First-principles data

According to r2SCAN, ordered Mg₀.₄Cd₀.₄Zn₀.₂S (P1) (P1 configuration, 50% heteroatomic pairs) has a volume of 23 Å³ per atom.
When unstrained TaCo2 (Fd-3m) is measured, the volume is 12.59 Å³/atom (diffraction). According to PBEsol, intermetallic TaCo₂ (Fd3̄m) (under uniaxial strain of -1.5% in the [111] direction) has a volume of 12 Å³ per atom.
According to GFN1-xTB (tight binding), In4NPAs2 (P3m1) has a volume of 25 Å³ per atom.
According to PET-OMAD-S (machine-learned potential), intermetallic Mg₂Ag₃Cd₃ (P6̄m2) (under uniaxial strain of +1.6% in the [11̄00] direction) has a volume of 18 Å³ per atom.
According to PBEsol, BaAg₂SnSe₃Te (P1) (biaxially strained by -2% in the (001) plane) has a volume of 28 Å³ per atom.
At the PET-OMat-S (machine-learned potential) level, intermetallic Fe₇Co₃PdNi₃ (P4mm) shows a volume of 12 Å³ per atom.
According to r2SCAN, titanium vanadium nitride (Ti₃V₂N₄) (C2/m) (P = 12 GPa) has a volume of 10 Å³ per atom.
At the r2SCAN level, ordered SrCaSi₀.₅Ge₀.₅ (Imma) (biaxially strained by +1.5% in the (001) plane) shows a volume of 32 Å³ per atom.
At the PBEsol+D3(BJ) level, BiSF (P3m1) shows a volume of 19 Å³ per atom.
According to PBEsol, ordered HgSn₀.₅Si₀.₅As₂ (Fmm2) has a volume of 26 Å³ per atom.
According to CHGNet 0.3.0 (machine-learned potential), Ta5W3 (R32) (+2% uniaxial strain along [0001]) has a volume of 18 Å³ per atom.
According to PET-OMat-S (machine-learned potential), intermetallic Ta₃Cr₂ (I4/mmm) has a volume of 16 Å³ per atom.
According to r2SCAN+rVV10, V2Se3Te (P-6m2) has a volume of 22 Å³ per atom.
At the MACE-MPA-0 (machine-learned potential) level, Ca₂HfSnPN₃ (Pm) shows a volume of 16 Å³ per atom.
At the LDA level, AlPSnS (P3m1) shows a volume of 23 Å³ per atom.
When CO2 (Pa-3) at ambient pressure is measured, the volume is 14.82 Å³/atom (150 K, diffraction). According to r2SCAN+D3(BJ), CO2 (Pbcn) (at 6 GPa) has a volume of 11 Å³ per atom.
At the PBEsol level, calcium lead oxide (Ca₄PbO₅) (I4) shows a volume of 14 Å³ per atom.
According to r2SCAN, K2AuCuSe2 (C2/m) has a volume of 31 Å³ per atom.
At the WC level, intermetallic BaIn₂ (P6/mmm) shows a volume of 32 Å³ per atom.
In the lab, unstrained C10H8BrN3O2 (P21/m) shows a volume of 11.25 Å³/atom (295 K, diffraction). At the rVV10 level, C₁₀H₈BrN₃O₂ (P2₁/m) (biaxially strained by -1% in the (001) plane) shows a volume of 10 Å³ per atom.
At the r2SCAN level, tin mercury selenide (SnHg₃Se₄) (I4̄2m) shows a volume of 32 Å³ per atom.
At the SevenNet-l3i5 (machine-learned potential) level, intermetallic MnLi₄Au (Cmmm) (remark: not the ground state) shows a volume of 15 Å³ per atom.
At the vdW-DF3-opt1 level, intermetallic Hf₂Pd₂GaBi (P4̄m2) shows a volume of 21 Å³ per atom.
According to PBEsol, intermetallic Ti₂Ta₅ (I4/mmm) (biaxially strained by -1.2% in the (100) plane) has a volume of 17 Å³ per atom.
According to PBEsol, niobium tantalum carbide (Nb₃TaC₃) (R3m) has a volume of 12 Å³ per atom.
At the PET-MAD-S 1.6 (machine-learned potential) level, lithium gold aluminum selenide (LiAuAl₂Se₄) (I4̄2m) shows a volume of 23 Å³ per atom.
At the PBEsol level, intermetallic Mn₃Ru₄Zn (R3̄m) shows a volume of 13 Å³ per atom.
At the r2SCAN+rVV10 level, ordered Sc₄FeIn₀.₅Ga₂.₅ (I4/mmm) shows a volume of 18 Å³ per atom.
According to LDA, gold silicide (Au₆Si) (P4/mmm) has a volume of 17 Å³ per atom.
At the PBEsol level, magnesium chromium cobalt boride (MgCrCo₂B₄) (Pmmm) shows a volume of 9 Å³ per atom.
According to PBEsol, Fe6SiGe (P4/mmm) (spins alternating (100) planes) has a volume of 11 Å³ per atom.
According to r2SCAN+D3(BJ), zirconium platinum sulfide (ZrPtS₄) (P2/m) (biaxially strained by -1% in the (100) plane) has a volume of 20 Å³ per atom.